First-principles data

1. Li2TiTeO6 (space group Pnn2): HSE06 hybrid DFT calculated band gap 4.3 eV [experiment: band gap 3.67 eV]
2. CuC₄N₃ (space group Pmn2₁): HSE06 hybrid DFT calculated band gap 3.5 eV